Computed values

Q: What does r²SCAN+rVV10 give for La3AuN (Pnma, No. 62)?
A: The mean Bader effective charge QB of La is 1.35 e, the mean Bader effective charge QB of Au is -2.21 e and the mean Bader effective charge QB of N is -1.83 e.

Q: What does r²SCAN+rVV10 give for C5H6O2 (P2_12_12_1, No. 19)?
A: The V/N is 8.3 Å^3/atom.
When it is measured, the volume is 9.19 Å³/atom (163 K, diffraction).

Task: estimate the DFT (r2SCAN) result for Cr3CoAs4 (P2/m, No. 10).
Answer: mean Bader effective charge QB of Cr 0.95 e, mean Bader effective charge QB of Co 0.26 e and mean Bader effective charge QB of As -0.78 e

Q: What does DFT (r2SCAN) give for YbBeF4 (P2_1/c, No. 14)?
A: The shear modulus is 34.3 GPa, the Young modulus is 89.7 GPa, the Poisson ratio is 0.31, the theoretical density is 6.12 g cm⁻³, the bulk modulus (K) is 77.5 GPa and the universal anisotropy index A^U is 0.62.